| compound | space group | case | functional | calculated band gap [eV] | measured |
|---|---|---|---|---|---|
| tetragonal lanthanum rhodium germanide LaRhGe$_3$ | I4mm | +1.2% biaxial strain in the (110) plane | r2SCAN | 0.00 | unstrained LaRhGe3 (I4mm): band gap = 0 eV (a metal, no gap) |
| hexagonal lithium calcium phosphide LiCaP | P$\bar{6}$2m | - | GW (G0W0@PBE) | 2.52 | - |